Simulation summary

| compound | space group | case | theory | remark | theoretical band gap [eV] | experiment |
|---|---|---|---|---|---|---|
| stibnite-type Bi<sub>2</sub>S<sub>3</sub> | - | strained +2.4% in shear between [010] and [100] | DD-RSH-CAM | - | 2.12 | unstrained Bi2S3 (orthorhombic, Pnma): band gap = 1.3 eV |
| TiAsPO<sub>6</sub>F<sub>2</sub> | No. 156 | - | HLE17 | - | 2.40 | - |
| Zn<sub>2</sub>Au<sub>2</sub>La | No. 139 | ε_[001] = +1.5%, uniaxial | r²SCAN-L | - | 0.00 | - |
| Pd<sub>2</sub>TiO<sub>6</sub> | No. 162 | - | AM05+U | - | 0.81 | - |
| Y<sub>2</sub>CS | No. 160 | -2.25% equibiaxial strain in (11-20), other strain components zero | PBEsol0 | - | 1.56 | - |
| rutile VO<sub>2</sub> | No. 136 | under 2.5 GPa | HSE12s | doubtful | 0.99 | VO2 (P21/c) at ambient pressure: band gap = 0.7 eV (300 K) |
| B2NP | P3m1 | +3% biaxial strain in the (10-10) plane | rSCAN | - | 0.32 | - |
| MgKSb | No. 129 | in the KCdSb lattice | r²SCAN | - | 1.73 | - |
| Au<sub>3</sub>Co | No. 123 | - | GGA-PBEsol | not the ground state | 0.00 | - |
| PdCd | Pmma | on the lattice of PdAg | HSE | - | 0.00 | - |
| ScInN2 | R-3m | -1.5% biaxial strain in the (0001) plane | HSE | - | 2.04 | - |
| Mg4TiSiO8 | F-43m | - | HSE | - | 6.49 | - |
| SnSi2 | I-4m2 | at 6 GPa | r²SCAN | - | 0.30 | - |
| monoclinic PbZnSr2Te4 | P2/m | - | GW (G0W0 from PBEsol) | - | 1.20 | - |
| AlCd<sub>2</sub>LiSe<sub>4</sub> | No. 82 | - | HSE | - | 2.65 | - |
| Rh<sub>2</sub>YCa | No. 123 | - | HSE03+SOC | - | 0.00 | - |
| MgCaC<sub>4</sub> | No. 65 | - | HSE | - | 3.26 | - |
| SnCdLi<sub>2</sub>Te<sub>3</sub>Se | No. 8 | - | LMBJ | - | 1.39 | - |
| ZnSiN<sub>2</sub> | No. 122 | (110)-plane biaxial strain: -1% | GAM | - | 3.73 | - |
| Sn<sub>2</sub>SiGeSe<sub>6</sub> | No. 4 | - | DD-r²SCANH | - | 1.65 | - |
| InSbS<sub>4</sub> | No. 10 | -1.5% strain along [010], no Poisson relaxation | r²SCAN+D3(BJ) | - | 0.48 | - |
| W2SnS3Se3 | Cm | +1.6% biaxial strain in the (001) plane | HSE06+D3(BJ) | - | 0.83 | - |
| WTiSi<sub>2</sub> | No. 31 | - | GGA-PBEsol | - | 0.00 | - |
| LuInV2O8 | I-4 | - | r²SCAN | - | 2.44 | - |
| SnSc<sub>2</sub>O | No. 166 | - | HSE | - | 0.00 | - |
| ZnCd<sub>3</sub>Te<sub>4</sub> | No. 38 | ε_[100] = -3%, uniaxial | HSE | - | 1.44 | - |
| AlCu<sub>2</sub>BSe<sub>4</sub> | No. 82 | +3% strain along [001], no Poisson relaxation | GW (G0W0 from r²SCAN) | - | 2.07 | - |
| GaInSc<sub>3</sub>N<sub>5</sub> | No. 160 | - | r²SCAN+rVV10 | - | 1.49 | - |
| InZnTi<sub>4</sub>N<sub>2</sub> | No. 187 | ε_[1-100] = -3%, uniaxial | r²SCAN | - | 0.00 | - |
| α-V2O5 | Pmmn | -0.5% biaxial strain in the (001) plane | GGA-PBEsol | - | 1.89 | unstrained V2O5 (Pmmn): band gap = 2.34 eV |
| AuRb<sub>3</sub>Br<sub>2</sub> | No. 71 | in the Rb<sub>3</sub>AuI<sub>2</sub> lattice | DD-r²SCANH | - | 5.13 | - |
| LaIrZn | P-6m2 | +2.4% uniaxial strain along [1-100], other dimensions held | LDA | - | 0.00 | - |